Computed values

Ti$_{3}$SbO$_{2}$ (P$\bar{3}$m1, trigonal) (P = 9 GPa) was studied in r²SCAN+SOC, where its density of states within about 0.2 eV of the Fermi energy equals 0.754 states/eV per atom.
Within LAK, C15 ZrCo$_{2}$ (Fd$\bar{3}$m, cubic) ((001) plane strained biaxially by +1.5%) is found to have a density of states within about 0.2 eV of the Fermi energy of 1.259 states/eV per atom.
Within PBEsol+D3(BJ), Ba$_{2}$AgCd$_{4}$Al$_{3}$ (P$\bar{4}$m2, tetragonal) is found to have a density of states within about 0.2 eV of the Fermi energy of 0.526 states/eV per atom.
WSn2S4Se2 (C2/m) was studied in vdW-DF, where its density of states within about 0.2 eV of the Fermi energy equals 0.478 states/eV per atom.
Within PBEsol, PtIrGeSi (Pm, monoclinic) ((010) plane strained biaxially by -1.5%) is found to have a density of states within about 0.2 eV of the Fermi energy of 0.156 states/eV per atom, a strain energy per atom of 7.208 meV/atom and a mean in-plane normal stress in the tension-positive convention of -5.124 GPa.
Within WC, FeIn$_{2}$ (Fddd, orthorhombic) (remark: not the ground state) is found to have a density of states within about 0.2 eV of the Fermi energy of 0.912 states/eV per atom, a spin polarization near the Fermi level of -53.62 % and a maximum site-projected spin moment of 2.096 μ_B.
SrIr$_{2}$B$_{2}$ (Fddd, orthorhombic) (under biaxial strain of +4.5% in the (001) plane, other dimensions fixed) was studied in r2SCAN, where its density of states within about 0.2 eV of the Fermi energy equals 0.192 states/eV per atom and its mean in-plane normal stress in the tension-positive convention equals 14.53 GPa.
Ru$_{6}$CoNi$_{3}$ (P4mm, tetragonal) ((001) plane strained biaxially by -2.4%) was studied in PBEsol, where its density of states within about 0.2 eV of the Fermi energy equals 1.318 states/eV per atom, its spin polarization near the Fermi level equals -3.60 %, its strain energy per atom equals 19.71 meV/atom and its mean in-plane normal stress in the tension-positive convention equals -11.34 GPa.
Within r2SCAN, CoAu$_{7}$ (I4/mmm, tetragonal) (remark: not the ground state) is found to have a density of states within about 0.2 eV of the Fermi energy of 0.880 states/eV per atom, a spin polarization near the Fermi level of -69.20 % and a maximum site-projected spin moment of 2.020 μ_B.
Within rSCAN, ZrTaNi$_{2}$Ge$_{4}$ (P4mm, tetragonal) is found to have a density of states within about 0.2 eV of the Fermi energy of 0.745 states/eV per atom.
V$_{5}$CN$_{4}$ (R$\bar{3}$m, rhombohedral) was studied in r2SCAN, where its density of states within about 0.2 eV of the Fermi energy equals 0.766 states/eV per atom.
Cu$_{2}$Al (C2/c, monoclinic) was studied in PBEsol, where its density of states within about 0.2 eV of the Fermi energy equals 0.299 states/eV per atom.
Within MS1, ScRhIn$_{5}$ (P4/mmm, tetragonal) is found to have a density of states within about 0.2 eV of the Fermi energy of 0.298 states/eV per atom.
Within LDA, Ti8Ru (I4/mmm) (at 12 GPa) is found to have a density of states within about 0.2 eV of the Fermi energy of 1.616 states/eV per atom.
FeCo2Ir2ZnGa2 (P4mm) was studied in HSE06, where its density of states within about 0.2 eV of the Fermi energy equals 0.298 states/eV per atom, its spin polarization near the Fermi level equals -33.98 % and its maximum site-projected spin moment equals 3.431 μ_B.
Within PBEsol, Ca$_{2}$In$_{6}$Cd (P$\bar{3}$m1, trigonal) is found to have a density of states within about 0.2 eV of the Fermi energy of 0.390 states/eV per atom.
Within HSEsol, PtPdAgGa (P4mm, tetragonal) is found to have a density of states within about 0.2 eV of the Fermi energy of 0.206 states/eV per atom and an average v$_{F}$ of 11.11 10⁵ m/s.
Within OFR2, SrMgPt$_{4}$Sn$_{2}$ (R$\bar{3}$m, rhombohedral) is found to have a density of states within about 0.2 eV of the Fermi energy of 0.348 states/eV per atom.
InBPAs (R3m) was studied in HSE06, where its density of states within about 0.2 eV of the Fermi energy equals 0.191 states/eV per atom and its average v$_{F}$ equals 9.228 10⁵ m/s.
Within LDA, Ni$_{5}$GaP (P4/mmm, tetragonal) ((100) plane strained biaxially by +1.6%) is found to have a density of states within about 0.2 eV of the Fermi energy of 0.189 states/eV per atom, a strain energy per atom of 5.526 meV/atom and a mean in-plane normal stress in the tension-positive convention of 4.905 GPa.
Within PBEsol, NiFe (Pm$\bar{3}$m, cubic) is found to have a density of states within about 0.2 eV of the Fermi energy of 1.567 states/eV per atom, a spin polarization near the Fermi level of -82.52 % and a maximum site-projected spin moment of 2.685 μ_B. As measured, NiFe (alloy, Fm-3m) has an ordered moment of 2.6 μB (for Fe, neutron diffuse scattering).
Within PBEsol, Cr$_{4}$Ru (I4/m, tetragonal) is found to have a density of states within about 0.2 eV of the Fermi energy of 1.152 states/eV per atom.
Within HISS, Fe$_{3}$Co$_{4}$Ge$_{2}$ (P$\bar{3}$m1, trigonal) is found to have a density of states within about 0.2 eV of the Fermi energy of 0.208 states/eV per atom, a spin polarization near the Fermi level of -10.42 % and a maximum site-projected spin moment of 3.309 μ_B.
ZrCo4Cu (F-43m) (spins parallel) was studied in r2SCAN, where its density of states within about 0.2 eV of the Fermi energy equals 1.002 states/eV per atom, its spin polarization near the Fermi level equals -58.51 % and its maximum site-projected spin moment equals 1.710 μ_B.